HISS run on tetragonal RuCo4Al5 (space group P4/mmm) finished: theoretical band gap = 0.0 eV
AM05 run on orthorhombic NbMo5 (space group Cmmm) finished: DOS within ~0.2 eV of EF = 0.535 states/eV per atom
PBEsol run on trigonal Co6NiSn2Si2 (space group P3m1) finished: DOS within ~0.4 eV of EF = 1.012 states/eV per atom, spin polarization near the Fermi level = -21.18 %, largest atomic spin magnetic moment = 0.954 μ_B
r2SCAN run on trigonal Al3LuSc2O9 (space group P3m1) finished: formation energy from the elements = -3.3 eV per atom
OFR2 run on MnCo3 (space group P-6m2) (remark: doubtful) finished: DOS within ~0.2 eV of EF = 1.199 states/eV per atom, mean magnitude of the group velocity on the Fermi surface = 2.891 10⁵ m/s, spin polarization near the Fermi level = -2.93 %, largest atomic spin magnetic moment = 1.605 μ_B [experimental value: Co0.75Mn0.25 (alloy, Fm-3m): ordered moment 0.6 μB (for Co, average moment)]
PBEsol run on cubic U3ReO12 (space group Im-3m), +1.5% biaxial strain in the (110) plane finished: density ρ = 6.723 g/cm3, average nearest-neighbor distance = 1.968 Å, minimum distance from Re to its nearest neighbors = 1.863 Å, longest Re–neighbour distance in the first coordination sphere = 1.921 Å, strain perpendicular to the (110) plane = -1.537 %
LDA run on Mn2CoInN (space group P4/mmm), +2% biaxial strain in the (001) plane finished: net magnetization = 0.5 μB per atom
r2SCAN+rVV10 run on rhombohedral ordered Bi2S0.5Se0.5Te2 (space group R3m), +1% uniaxial strain along [11-20] finished: lattice constant a = 4.291 Å, cell parameter along the c axis = 60.74 Å, density ρ = 7.449 g/cm3, average nearest-neighbor distance = 3.024 Å, minimum distance from S to its nearest neighbors = 3.012 Å, longest S–neighbour distance in the first coordination sphere = 3.031 Å
HSE06 run on trigonal ordered Sn0.5Ge0.5C5 (space group P3m1) finished: theoretical band gap = 0.0 eV
WC run on trigonal Co2Al3 (space group P-3m1), +1% biaxial strain in the (11-20) plane finished: theoretical band gap = 0.0 eV
PBEsol run on Cs2SiS3 (space group C2/m), +2% uniaxial strain along [100] finished: directional harmonic mean hole mass ⟨1/mh*⟩⁻¹ = 1.873 m_0, elastic strain energy = 0.850 meV/atom, stress along the uniaxial loading direction (positive for tension) = 0.456 GPa
WC run on rhombohedral CaMgC2N4 (space group R-3m) finished: V/N = 13 A^3/atom
LDA run on triclinic C18H12F4 (space group P-1) (remark: doubtful) finished: conduction-band effective mass = 1.85 m_0
r2SCAN run on HfWZr2Si4 (space group Pmm2) (remark: without LO-TO splitting) finished: highest phonon wavenumber at q = 0 (without LO–TO splitting) = 390 1/cm
HSE06 run on trigonal MgPb3Sn2Se6 (space group P3m1) finished: theoretical band gap = 0.3 eV
HSE06 run on tetragonal In8Al (space group I4/mmm) finished: theoretical band gap = 0.0 eV
r2SCAN run on Mn2AlZn (space group P4/mmm) finished: lattice constant a = 3.852 Å, cell parameter along the c axis = 3.678 Å, density ρ = 6.154 g/cm3, average nearest-neighbor distance = 2.663 Å
PBEsol run on orthorhombic LaCoIr (space group Imma), at 5 GPa finished: DOS within ~0.2 eV of EF = 1.027 states/eV per atom
r2SCAN run on tetragonal NbTe4 (space group P4/mcc), -0.75% biaxial strain in the (100) plane finished: cell parameter along the c axis = 6.887 Å, density ρ = 6.704 g/cm3, average nearest-neighbor distance = 2.894 Å, minimum distance from Te to its nearest neighbors = 2.890 Å, longest Te–neighbour distance in the first coordination sphere = 2.974 Å, strain perpendicular to the (100) plane = 0.411 % [experimental value: unstrained NbTe4 (P4/mcc): a = 6.502, c = 6.836 Å (295 K, powder XRD)]
r2SCAN run on tetragonal Co3Al4 (space group I4/mmm) finished: second-order elastic constant C13 = 113.7 GPa, second-order elastic constant C33 = 220.4 GPa, second-order elastic constant C44 = 149.7 GPa, largest atomic spin magnetic moment = 1.549 μ_B, νH = 0.234, longitudinal acoustic velocity (polycrystalline average) = 7.144 km/s
DD-RSH-CAM run on tetragonal ordered Cs0.5K0.5CaBi (space group P4mm) finished: theoretical Eg^dir = 1.783 eV, median of the energy distribution of optical transitions = 3.829 eV
HSE06 run on rhombohedral HfZn3Ga3 (space group R-3m) finished: V/N = 18 A^3/atom
PBEsol run on V2MoAl (space group P42/mmc), -0.5% uniaxial strain along [110] finished: DOS within ~0.2 eV of EF = 1.387 states/eV per atom, elastic strain energy = 0.019 meV/atom, stress along the uniaxial loading direction (positive for tension) = -0.528 GPa
r2SCAN-L run on Al5Ag (space group Pmma) finished: DOS within ~0.4 eV of EF = 0.360 states/eV per atom